{"compound": "SbB2NAs2", "space_group": "Imm2", "system": "under 2 GPa", "method": "r²SCAN+D3(BJ)", "longest distance from B to its first shell of neighbours [Å]": 2.039, "change in volume [%]": -2.352}
{"compound": "Be8HfZr3", "space_group": "Fmmm", "method": "r²SCAN-L", "remark": "doubtful: it includes the strain energy of another functional's geometry", "formation energy [eV per atom]": -0.20}
{"compound": "Pt-Al compound Pt2Al3", "space_group": "P6_3/mmc", "system": "under 9 GPa", "method": "WC", "computed band gap [eV]": 0.00}
{"compound": "La-Ag-Zn-Al compound La4AgZn2Al", "space_group": "C2/m", "system": "C2/m site ordering", "method": "HSE06 hybrid DFT", "density of states within about 0.4 eV of the Fermi level [states/eV per atom]": 0.732}
{"compound": "Zr-Ta-Ir compound Zr3Ta3Ir2", "space_group": "Pmm2", "method": "PET-MAD-S 1.6 (machine-learned potential)", "remark": "without LO-TO splitting", "highest zone-center phonon [cm⁻¹]": 258}
{"compound": "Co2NiSi2 (cobalt nickel silicide)", "space_group": "P3m1", "method": "PBEsol+DMFT", "largest lasting moment of a d shell in the paramagnet [μB]": 1.255, "largest instantaneous moment of a d shell [μB]": 1.706, "mass enhancement of the quasiparticles": 2.734}
{"compound": "Hf-Nb-Mn compound Hf2NbMn3", "space_group": "R-3m", "method": "optPBE-vdW", "density of states within about 0.2 eV of the Fermi level [states/eV per atom]": 0.909, "spin polarisation near the Fermi level [%]": 24.73, "largest spin moment on one atom [μB]": 1.142}
{"compound": "W-Pt compound WPt7", "space_group": "Fm-3m", "method": "MACE-MPA-0 (machine-learned potential)", "volume [Å³ per atom]": 15.7}
{"compound": "ilmenite CdSnO3", "space_group": "R-3", "system": "-2.4% uniaxial strain along [1-100]", "method": "HSE06 hybrid DFT", "computed smallest direct gap [eV]": 2.889, "energy relative to the unstrained cell [meV/atom]": 4.319, "uniaxial stress, positive in tension [GPa]": -4.395, "measured": "unstrained CdSnO3 (ilmenite, R-3): band gap = 3.07 eV"}
{"compound": "Li2NbF6 (lithium niobium fluoride)", "space_group": "P-31m", "method": "PET-OMAD-S (machine-learned potential)", "volume [Å³ per atom]": 10.8, "measured": "volume = 10.95 Å³/atom (diffraction)"}
{"compound": "Si8Ge3C3Sn2", "space_group": "Pm", "method": "DFT (PBEsol)", "density of states within about 0.4 eV of the Fermi level [states/eV per atom]": 0.146}
{"compound": "SnSi3O6", "space_group": "R3", "system": "cell parameters taken from SnGe3O6", "method": "rev-vdW-DF2", "computed band gap [eV]": 1.70}
{"compound": "La4ZrN5 (lanthanum zirconium nitride)", "space_group": "I4/m", "method": "r²SCAN+SOC", "formation energy [eV per atom]": -1.59}
{"compound": "SrPbSbBr", "space_group": "R3m", "method": "rev-vdW-DF2", "extinction coefficient at 193 nm": 1.407}
{"compound": "Pt5Se6Te4", "space_group": "P-3m1", "method": "HSE06 hybrid DFT", "remark": "doubtful: it includes the strain energy of another functional's geometry", "formation energy [eV per atom]": -0.45}
{"compound": "CdRhCo2C (cadmium rhodium cobalt carbide)", "space_group": "P4/mmm", "method": "DFT (PBEsol)", "density [g/cm³]": 9.793, "mean distance to the nearest neighbour [Å]": 2.087, "lattice constant a [Å]": 3.818, "lattice constant c [Å]": 4.015, "mean distance from the Cd site to its 12 nearest neighbours [Å]": 2.747}
{"compound": "Zr5S6Te4", "space_group": "P3m1", "method": "rev-vdW-DF2", "volume [Å³ per atom]": 25.5}
{"compound": "Mn-Ru-Ga compound MnRu2Ga", "space_group": "R-3m", "system": "(10-10) plane strained biaxially by +0.75%", "method": "PBEsol+DMFT", "largest lasting moment of a d shell in the paramagnet [μB]": 2.871, "largest instantaneous moment of a d shell [μB]": 3.190}
{"compound": "thortveitite-type scandium digermanate", "space_group": "C2/m", "system": "under 12 GPa", "method": "DFT (PBEsol)", "median energy of the optical transitions [eV]": 9.008}
{"compound": "Pb3Sn2Se5 (lead tin selenide)", "space_group": "I4/mmm", "system": "+1% biaxial strain parallel to (001), zero out-of-plane strain", "method": "r2SCAN meta-GGA", "energy relative to the unstrained cell [meV/atom]": 2.339, "mean in-plane stress, positive in tension [GPa]": 1.331}
{"compound": "Ga3Se2S", "space_group": "Immm", "method": "DFT (PBEsol)", "density of states within about 0.2 eV of the Fermi level [states/eV per atom]": 0.384}
{"compound": "KLuTe4", "space_group": "P4/nbm", "method": "DFT (PBEsol)", "formation energy [eV per atom]": -0.87}
{"compound": "Ta8Sb", "space_group": "I4/mmm", "method": "AM05", "density of states within about 0.2 eV of the Fermi level [states/eV per atom]": 0.988}
{"compound": "Zr-Ta-Pt compound ZrTaPt8", "space_group": "Cmmm", "method": "MACE-MPA-0 (machine-learned potential)", "lowest optical phonon at the zone centre (negative if imaginary) [cm⁻¹]": 55.98}
{"compound": "ZrInAl2", "space_group": "P4/mmm", "method": "DFT (PBEsol)", "volume [Å³ per atom]": 18.5}
{"compound": "delta′-dititanium nitride", "method": "r2SCAN meta-GGA", "density of states within about 0.2 eV of the Fermi level [states/eV per atom]": 0.425}
{"compound": "CuSiAsS", "space_group": "R3m", "method": "r2SCAN meta-GGA", "onset of strong absorption (10 per μm) [eV]": 1.965, "reflectance at 589 nm [%]": 31.77, "refractive index at 589 nm": 3.506, "extinction coefficient at 589 nm": 0.498, "refractive index at 193 nm": 2.022, "extinction coefficient at 193 nm": 2.212}
{"compound": "Mn2B (dimanganese boride)", "space_group": "Fddd", "system": "(100) plane strained biaxially by +3%", "method": "r2SCAN meta-GGA", "computed band gap [eV]": 0.00, "measured": "unstrained Mn2B (phase not stated): band gap = 0 eV (a metal, no gap)"}
{"compound": "Ba2IrZnO6", "space_group": "Fm-3m", "method": "r2SCAN meta-GGA", "largest spin moment on one atom [μB]": 1.571}
{"compound": "LuAlC (lutetium aluminum carbide)", "space_group": "Cmcm", "system": "cell parameters taken from YAlC", "method": "rMS-RPBEl", "density of states within about 0.2 eV of the Fermi level [states/eV per atom]": 0.119}
{"compound": "C10H6S2", "space_group": "P-1", "method": "r²SCAN+D3(BJ)", "volume [Å³ per atom]": 11.1, "measured": "volume = 11.80 Å³/atom (298 K, diffraction)"}
{"compound": "Co2BiO6", "space_group": "P-31m", "method": "r²SCAN-L", "magnetic moment [μB per atom]": 0.15}